Task: estimate the DFT (r2SCAN) result for LaH₂F (P6/mmm, No. 191) (remark: doubtful).
Answer: mh* (harmonic average over directions) 0.368 m0

Task: estimate the PBE+U result for Li₄MnF₈ (P2, No. 3).
Answer: cell volume per atom 11.6 Å3/atom

Q: What does SevenNet-l3i5 (machine-learned potential) give for ScIn₂GaO₆ (R3, No. 146) (under biaxial strain of -2.4% in the (0001) plane)?
A: The cell volume per atom is 11.8 Å3/atom.

Task: estimate the PET-OMat-S (machine-learned potential) result for TiCoSi (P6̄2m, No. 189) (+2% axial strain in the [11̄00] direction).
Answer: energy relative to the unstrained structure 3.229 meV per atom and uniaxial stress (tension positive) 3.965 GPa

Q: What does DFT (PBE) give for a two-dimensional crystal of Mo₂V₂Se₃Te₅?
A: The computed band gap is 0.00 eV.

Task: estimate the DFT (r2SCAN) result for Ge₂SnSiO₈ (Pmmm, No. 47) (fixed Hf₂SnSiO₈ cell).
Answer: mh* (harmonic average over directions) 1.736 m0

Task: estimate the DFT (r2SCAN) result for TiNbWN₃ (Pm, No. 6).
Answer: density of states N(E) averaged over approximately EF ± 0.4 eV 0.208 states/eV per atom

Task: estimate the LAK result for Ba2ZrTiO6 (Pmm2).
Answer: CBM effective mass 2.04 m0

Task: estimate the DFT (PBEsol) result for Cu₂Al₂S₃Se (C2, No. 5).
Answer: ΔHf -0.78 eV atom⁻¹

In experiments on PbTe (Fm-3m), the band gap is 0.31 eV (cubic, 298 K).
Q: What does GW (G0W0@PBE) give for rock-salt PbTe (Fm-3m)?
A: The computed band gap is 1.16 eV.

Task: estimate the DFT (PBE) result for a sheet of In2Ga2SSe3 (+1.5% biaxial strain in its plane) (remark: doubtful).
Answer: electron affinity (EA) 4.33 eV

In experiments on HfGeO4 (I41/a), the volume is 10.34 Å³/atom (diffraction).
Q: What does DFT (PBEsol) give for HfGeO₄ (C2/m, No. 12)?
A: The cell volume per atom is 12.8 Å3/atom.

Task: estimate the DFT (PBEsol) result for SrLaGaO4 (I4mm) (+1.5% biaxial strain in the (110) plane).
Answer: computed band gap 3.24 eV

Q: What does DFT (PBEsol) give for K₂W₃O₉ (P3̄m1, No. 164) (-1% axial strain in the [112̄0] direction)?
A: The lattice parameter a is 5.488 Å, the c-axis lattice parameter is 6.756 Å, the density is 7.336 g/cc, the average distance from each atom to its closest neighbor is 2.046 Å, the min. O–1NN distance is 1.925 Å and the maximum distance from O to its first-shell neighbors is 1.959 Å.

Task: estimate the DFT (PBE) result for Li₂GeO₃ (Cmc2₁, No. 36) (+1% (010) biaxial strain, out-of-plane dimension fixed) (remark: without LO-TO splitting).
Answer: highest-frequency Γ mode without LO–TO splitting 757 cm-1

Task: estimate the SCAN result for a two-dimensional crystal of WSe₂ (remark: without LO-TO splitting).
Answer: highest-frequency Γ mode without LO–TO splitting 312 cm-1